CuHSe (Ama2); HSE06; threshold energy for strong absorption (10 per micrometer) 2.873 eV; optical reflectivity at a wavelength of 589 nm 27.53 %; refractive index at 589 nm 3.201; imaginary refractive index (589 nm) 0.143; refractive index at 193 nm 2.236; imaginary refractive index (193 nm) 1.547
ScY6GaN8 (P3m1); mBEEF; threshold energy for strong absorption (10 per micrometer) 2.782 eV; optical reflectivity at a wavelength of 589 nm 21.81 %; refractive index at 589 nm 2.724; imaginary refractive index (589 nm) 0.262; refractive index at 193 nm 2.308; imaginary refractive index (193 nm) 1.303
stannite Cu2ZnGeS4 (I-42m); r2SCAN; threshold energy for strong absorption (10 per micrometer) 1.857 eV; optical reflectivity at a wavelength of 589 nm 26.38 %; refractive index at 589 nm 2.969; imaginary refractive index (589 nm) 0.615; refractive index at 193 nm 2.425; imaginary refractive index (193 nm) 1.553 [experiment: Cu2ZnGeS4 (I-4): refractive index 2.65 (at 886 nm, variable-angle spectroscopic ellipsometry)]
Sr3MoO6 (C2/m, No. 12), at a pressure of 5 GPa; GW (G0W0@r2SCAN); threshold energy for strong absorption (10 per micrometer) 4.520 eV; optical reflectivity at a wavelength of 589 nm 12.83 %; refractive index at 589 nm 2.116; imaginary refractive index (589 nm) 0.000; refractive index at 193 nm 1.457; imaginary refractive index (193 nm) 0.841
ilmenite-type ZnGeO3, biaxially strained by -1.5% in the (11-20) plane; HSE06; threshold energy for strong absorption (10 per micrometer) 5.759 eV; optical reflectivity at a wavelength of 589 nm 9.617 %; refractive index at 589 nm 1.899; imaginary refractive index (589 nm) 0.000; refractive index at 193 nm 2.172; imaginary refractive index (193 nm) 0.234
β-MoSi2 (P6222), -0.5% uniaxial strain along [11-20]; HSE06; threshold energy for strong absorption (10 per micrometer) 1.698 eV; optical reflectivity at a wavelength of 589 nm 50.76 %; refractive index at 589 nm 5.695; imaginary refractive index (589 nm) 1.199; refractive index at 193 nm 3.228; imaginary refractive index (193 nm) 3.453 [experiment: unstrained MoSi2 (C11b, I4/mmm): refractive index 2.991 (single crystal, at 400 nm, along c, ellipsometry)]
In2GaPAs2 (Pm, No. 6); r2SCAN-L; threshold energy for strong absorption (10 per micrometer) 1.829 eV; optical reflectivity at a wavelength of 589 nm 39.47 %; refractive index at 589 nm 4.127; imaginary refractive index (589 nm) 0.991; refractive index at 193 nm 1.104; imaginary refractive index (193 nm) 2.480
Pb2ZrSnO6 (P4/mmm, No. 123); PBEsol; threshold energy for strong absorption (10 per micrometer) 3.425 eV; optical reflectivity at a wavelength of 589 nm 22.60 %; refractive index at 589 nm 2.812; imaginary refractive index (589 nm) 0.000; refractive index at 193 nm 1.996; imaginary refractive index (193 nm) 2.145
Zr4O4TeS3 (I4mm, No. 107); HSE06+D3(BJ); threshold energy for strong absorption (10 per micrometer) 2.805 eV; optical reflectivity at a wavelength of 589 nm 25.87 %; refractive index at 589 nm 3.067; imaginary refractive index (589 nm) 0.093; refractive index at 193 nm 2.261; imaginary refractive index (193 nm) 1.839
orthorhombic GeTe, at a pressure of 2 GPa; LDA; threshold energy for strong absorption (10 per micrometer) 0.492 eV; optical reflectivity at a wavelength of 589 nm 81.02 %; imaginary refractive index (589 nm) 6.592; refractive index at 193 nm 1.709; imaginary refractive index (193 nm) 2.185 [experiment: GeTe (R3m) at ambient pressure: refractive index 6 (polycrystal, 298 K, zero-frequency limit, electronic part only)]
CdAs2 (I4122, No. 98), biaxially strained by -1% in the (110) plane; sX-LDA; threshold energy for strong absorption (10 per micrometer) 1.892 eV; optical reflectivity at a wavelength of 589 nm 43.74 %; refractive index at 589 nm 4.746; imaginary refractive index (589 nm) 0.852; refractive index at 193 nm 1.281; imaginary refractive index (193 nm) 2.254
CsRbK2Sr4Bi4 (I4mm, No. 107); r2SCAN; threshold energy for strong absorption (10 per micrometer) 2.045 eV; optical reflectivity at a wavelength of 589 nm 29.44 %; refractive index at 589 nm 3.279; imaginary refractive index (589 nm) 0.527; refractive index at 193 nm 1.000; imaginary refractive index (193 nm) 1.182
LiBSe2 (I-42d, No. 122); r2SCAN; threshold energy for strong absorption (10 per micrometer) 4.170 eV; optical reflectivity at a wavelength of 589 nm 19.86 %; refractive index at 589 nm 2.608; imaginary refractive index (589 nm) 0.000; refractive index at 193 nm 2.547; imaginary refractive index (193 nm) 2.477
AlAsSiS (P3m1, No. 156), +1% biaxial (0001) strain at constant perpendicular cell length; RS-DDH; threshold energy for strong absorption (10 per micrometer) 3.192 eV; optical reflectivity at a wavelength of 589 nm 23.92 %; refractive index at 589 nm 2.914; imaginary refractive index (589 nm) 0.000; refractive index at 193 nm 2.262; imaginary refractive index (193 nm) 1.944
SO2 (Aea2); HSE06+D3; threshold energy for strong absorption (10 per micrometer) 5.351 eV; optical reflectivity at a wavelength of 589 nm 4.793 %; refractive index at 589 nm 1.561; imaginary refractive index (589 nm) 0.000; refractive index at 193 nm 2.198; imaginary refractive index (193 nm) 0.263 [experiment: SO2 (Aea2): refractive index 1.48 (film, at 670 nm, 85 K, two-angle laser interferometry)]
scheelite-type SrZnF4, biaxially strained by +1.5% in the (100) plane; r2SCAN; threshold energy for strong absorption (10 per micrometer) 7.061 eV; optical reflectivity at a wavelength of 589 nm 3.715 %; refractive index at 589 nm 1.478; imaginary refractive index (589 nm) 0.000; refractive index at 193 nm 1.655; imaginary refractive index (193 nm) 0.089 [experiment: unstrained SrZnF4 (I41/a): refractive index 1.455 (at 589 nm)]
SrPbGeSe4 (Ama2, No. 40), [100], [010] shear strain component = +1.2%; HSE06; threshold energy for strong absorption (10 per micrometer) 2.851 eV; optical reflectivity at a wavelength of 589 nm 24.82 %; refractive index at 589 nm 2.985; imaginary refractive index (589 nm) 0.000; refractive index at 193 nm 2.046; imaginary refractive index (193 nm) 1.958
WSI4 (P-1, No. 2); MS0; threshold energy for strong absorption (10 per micrometer) 0.972 eV; optical reflectivity at a wavelength of 589 nm 31.47 %; refractive index at 589 nm 2.923; imaginary refractive index (589 nm) 1.293; refractive index at 193 nm 1.564; imaginary refractive index (193 nm) 0.983
CsMg3ZnPAs2 (Pmm2), -0.5% biaxial strain in the (010) plane; r2SCAN+rVV10; threshold energy for strong absorption (10 per micrometer) 2.670 eV; optical reflectivity at a wavelength of 589 nm 27.43 %; refractive index at 589 nm 3.192; imaginary refractive index (589 nm) 0.136; refractive index at 193 nm 1.174; imaginary refractive index (193 nm) 2.116
ordered Si0.5Ge0.5O2 (I-4, No. 82); optPBE-vdW; threshold energy for strong absorption (10 per micrometer) 6.013 eV; optical reflectivity at a wavelength of 589 nm 5.178 %; refractive index at 589 nm 1.589; imaginary refractive index (589 nm) 0.000; refractive index at 193 nm 1.975; imaginary refractive index (193 nm) 0.272
ordered AlP0.4As0.6 (I-4m2, No. 119), at a pressure of 1 GPa; r2SCAN; threshold energy for strong absorption (10 per micrometer) 3.630 eV; optical reflectivity at a wavelength of 589 nm 25.97 %; refractive index at 589 nm 3.078; imaginary refractive index (589 nm) 0.001; refractive index at 193 nm 1.490; imaginary refractive index (193 nm) 2.981
PbHfS3 (R-3, No. 148), with the lattice vectors of BaHfS3; HSE06; threshold energy for strong absorption (10 per micrometer) 2.889 eV; optical reflectivity at a wavelength of 589 nm 25.26 %; refractive index at 589 nm 3.021; imaginary refractive index (589 nm) 0.000; refractive index at 193 nm 1.734; imaginary refractive index (193 nm) 1.500
GeO (Pmma, No. 51); mBEEF; threshold energy for strong absorption (10 per micrometer) 0.706 eV; optical reflectivity at a wavelength of 589 nm 15.56 %; refractive index at 589 nm 1.927; imaginary refractive index (589 nm) 0.749; refractive index at 193 nm 2.243; imaginary refractive index (193 nm) 1.216 [experiment: GeO (amorphous): refractive index 1.78]
Hf2Fe2Ir2AlGa (P-4m2); LAK; threshold energy for strong absorption (10 per micrometer) 1.371 eV; optical reflectivity at a wavelength of 589 nm 52.12 %; refractive index at 589 nm 4.857; imaginary refractive index (589 nm) 2.505; refractive index at 193 nm 2.034; imaginary refractive index (193 nm) 2.528
Rb2KNb3O9 (P3m1), at 3 GPa; r2SCAN; threshold energy for strong absorption (10 per micrometer) 3.681 eV; optical reflectivity at a wavelength of 589 nm 16.87 %; refractive index at 589 nm 2.394; imaginary refractive index (589 nm) 0.000; refractive index at 193 nm 0.903; imaginary refractive index (193 nm) 0.740
CaZrN2 (P4/nmm, No. 129); PBEsol; threshold energy for strong absorption (10 per micrometer) 2.795 eV; optical reflectivity at a wavelength of 589 nm 25.02 %; refractive index at 589 nm 2.993; imaginary refractive index (589 nm) 0.157; refractive index at 193 nm 2.190; imaginary refractive index (193 nm) 1.542
MgPbP2 (I-42d, No. 122), uniaxial ε_[001] = +2.4%, ε_⊥ = 0; GAM; threshold energy for strong absorption (10 per micrometer) 1.361 eV; optical reflectivity at a wavelength of 589 nm 35.17 %; refractive index at 589 nm 3.166; imaginary refractive index (589 nm) 1.476; refractive index at 193 nm 1.530; imaginary refractive index (193 nm) 2.213
ordered Mg0.5Cd0.5Se (Amm2, No. 38), +1% biaxial (100) strain at constant perpendicular cell length; PBEsol; threshold energy for strong absorption (10 per micrometer) 2.750 eV; optical reflectivity at a wavelength of 589 nm 21.74 %; refractive index at 589 nm 2.727; imaginary refractive index (589 nm) 0.214; refractive index at 193 nm 2.336; imaginary refractive index (193 nm) 1.968
KBa2O6I (R-3); PBEsol; threshold energy for strong absorption (10 per micrometer) 4.317 eV; optical reflectivity at a wavelength of 589 nm 11.61 %; refractive index at 589 nm 2.034; imaginary refractive index (589 nm) 0.000; refractive index at 193 nm 2.557; imaginary refractive index (193 nm) 0.519
perovskite YScO3, uniaxial strain ∥ [100]: +0.5%; PBEsol; threshold energy for strong absorption (10 per micrometer) 4.845 eV; optical reflectivity at a wavelength of 589 nm 15.17 %; refractive index at 589 nm 2.276; imaginary refractive index (589 nm) 0.000; refractive index at 193 nm 2.576; imaginary refractive index (193 nm) 1.234
Bi2PS2 (C2/m); HSE06; threshold energy for strong absorption (10 per micrometer) 1.875 eV; optical reflectivity at a wavelength of 589 nm 39.70 %; refractive index at 589 nm 4.290; imaginary refractive index (589 nm) 0.686; refractive index at 193 nm 1.053; imaginary refractive index (193 nm) 2.297
In4AlP4Sb (Imm2), at 2 GPa; PBEsol; threshold energy for strong absorption (10 per micrometer) 2.010 eV; optical reflectivity at a wavelength of 589 nm 36.81 %; refractive index at 589 nm 4.007; refractive index at 193 nm 1.046; imaginary refractive index (193 nm) 2.408